In the lab, GaLiGe (P63mc) shows a volume of 17.07 Å³/atom (diffraction).
Task: estimate the AM05 result for GaLiGe (P6₃mc).
Answer: atomic volume 17.2 Å³ per atom

Task: estimate the PET-OMat-S (machine-learned potential) result for MgCdPCl (Pmm2).
Answer: formation energy -0.79 eV per atom